First-principles data

At the r2SCAN meta-GGA level, Cu₂TlSe₂ (I4/mmm) shows a formation energy from the elements of -0.32 eV per atom. In the lab, it shows a formation enthalpy of -118.6 kJ/mol (298 K, EMF of cells with a Cu+ solid electrolyte).